DFT results

Calculations on TiTaV₂C₄ [C2/m] with PET-OMat-S (machine-learned potential) yield a G_Hill of 176.7 GPa, a VRH Young's modulus of 437.5 GPa, a VRH Poisson's ratio of 0.238, an aggregate compressional wave velocity VP of 8.035 km s⁻¹, a vt (polycrystal) of 4.712 km s⁻¹ and a Debye temperature from elastic constants of 724.9 K.
With DFT-r2SCAN, we obtain for PtPdGeSi [Pmc21] (+1.6% uniaxial strain along [001], other dimensions held) an average nearest-neighbor distance of 2.469 Å, a shortest bond length from Pt to its first coordination sphere of 2.487 Å and a first-shell Pt bond distance (max.) of 2.970 Å.
With DFT (LDA), we obtain for ordered NiGe₀.₂₅Si₀.₇₅ [Pm] a DOS within ~0.2 eV of EF of 0.266 states/eV per atom.
Calculations on ordered W₀.₇₅Mo₀.₂₅Si₂ [P2/m] with PET-OMAD-S (machine-learned potential) yield a lowest optical-branch frequency at the BZ center (negative for an imaginary mode) of 144.2 cm⁻¹.
With DFT-HSE06, we obtain for NbTiBaKO₆ [F4̄3m] a calculated band gap of 2.93 eV.
With HSE06@PBE, we obtain for ordered Ge₀.₇₅Si₀.₂₅O₂ [P2/m] (ε_[001] = -0.8%, uniaxial) a calculated band gap of 3.70 eV.
Calculations on Cd5SeTe4 [I4/mmm] (-2% uniaxial strain along [110]) with DFT-PBEsol yield a calculated band gap of 0.00 eV. When unstrained Cd5SeTe4 (alloy, F-43m) is measured, the band gap is 1.43 eV (photoluminescence).
Calculations on Mg₃SeTe₂ [Imm2] (under uniaxial strain of +3% in the [100] direction, other dimensions fixed) with HSE06+D3(BJ) yield a calculated direct band gap of 3.024 eV.